First-principles data

We ran DFT-PBEsol on Ni5AuSn2 (Amm2) and found that its formation energy is -0.16 eV/atom.
When TaNbCN (P4/mmm) is calculated with DFT-r2SCAN, the formation energy is -0.89 eV/atom.
We ran optB88-vdW on SrVAs2 (I4/mmm) (remark: doubtful: it includes the strain energy of another functional's geometry) and found that its formation energy is -0.72 eV/atom.
We ran DFT-PBE on cubic SrHfO3 (Pm-3m) and found that its formation energy is -3.29 eV/atom. When SrHfO3 (Pnma) is measured, the formation enthalpy is -1784 kJ/mol (298 K, Kubaschewski's thermochemical tables).
When ordered CoGe0.5Si0.5 (Pmn21) is calculated with SevenNet-l3i5 (machine-learned potential), the formation energy is -0.37 eV/atom.
When Pb2SnTiO6 (P4/mmm) is calculated with revPBE, the formation energy is -1.75 eV/atom.
When Rb3K3Ag2O2 (P-4m2) is calculated with MACE-MPA-0 (machine-learned potential), the formation energy is -0.60 eV/atom.
We ran DFT-PBE on η-Cu2In (P63/mmc) and found that its formation energy is 0.08 eV/atom. In the lab, it shows a formation enthalpy of -24 kJ/mol, or -0.0829 eV/atom (η).
When NiCu (Pm-3m) is calculated with DFT-r2SCAN (remark: doubtful: it includes the strain energy of another functional's geometry), the formation energy is 0.13 eV/atom.
When ordered Zr0.5Ti0.5C (R-3m) is calculated with PET-OMAD-S (machine-learned potential), the formation energy is -0.88 eV/atom.
We ran DFT-PBEsol on Pb2HfTiO6 (Pmm2) and found that its formation energy is -2.47 eV/atom.
We ran LAK on tungsten triselenide (P4/ncc) (remark: doubtful: it includes the strain energy of another functional's geometry) and found that its formation energy is -0.07 eV/atom.